Calculated properties

| compound | space group | case | experiment | functional | remark | result |
|---|---|---|---|---|---|---|
| V3Cu2 | I4/mmm | 6 GPa | - | DFT (PBEsol) | without LO-TO splitting | highest optical phonon frequency at Γ 332 cm^-1 |
| rock-salt ZrN | - | (110)-plane biaxial strain: -1.6% | unstrained ZrN (Fm-3m): volume = 11.99 Å³/atom (diffraction) | r2SCAN meta-GGA | - | cell volume per atom 11.8 A^3/atom |
| Mg2CdZn2S5 | R3m | - | - | DFT (PBEsol) | - | static dielectric constant 8.3 |
| Nb6RuAlC4 | P-6m2 | - | - | SCAN+rVV10 | doubtful: it includes the strain energy of another functional's geometry | enthalpy of formation -0.57 eV atom⁻¹ |
| Ca2LaSi6 | P6/mmm | - | - | HSE06 hybrid DFT | - | theoretical VBM–CBM gap 0.00 eV |
| half-Heusler LiAlSi | - | - | - | MS2 | - | enthalpy of formation -0.24 eV atom⁻¹ |
| Hf4BN3 | Pm-3m | - | - | r2SCAN meta-GGA | - | cell volume per atom 12.0 A^3/atom |
| In4AlP4As | I-4m2 | - | - | HSE06 hybrid DFT | - | theoretical min. direct gap 1.490 eV; directionally averaged hole effective mass (harmonic mean) 0.207 m_e |
| Fr2SnCl4 | I4/mmm | - | - | DFT (PBEsol) | doubtful | lowest zone-center optical phonon frequency (negative if imaginary) 22.92 cm^-1 |
| V4NbGe4 | I4/m | - | - | HSE06 hybrid DFT | without LO-TO splitting | highest optical phonon frequency at Γ 304 cm^-1 |
| SnZnSe2 | P6_3mc | - | - | r2SCAN+rVV10 | - | theoretical min. direct gap 0.935 eV |
| VWS3Se | P3m1 | - | - | r2SCAN+D3(BJ) | - | net spin moment 0.16 Bohr magnetons per atom |
| Fr2Ga2Sb2O | C2/m | - | - | r2SCANh | - | theoretical min. direct gap 1.123 eV |
| Sc6OsRu3Au2 | I4mm | - | - | PET-OMAD-S (machine-learned potential) | - | shear sound speed (polycrystalline) 2.418 km s⁻¹; Debye temperature from elastic wave velocities 314.7 K |
| Ga3Bi3Te4Se2 | P-1 | - | - | DFT (PBEsol) | - | cell volume per atom 28.1 A^3/atom |
| Sn3CdO4 | Amm2 | - | - | r2SCAN+rVV10 | - | enthalpy of formation -1.32 eV atom⁻¹ |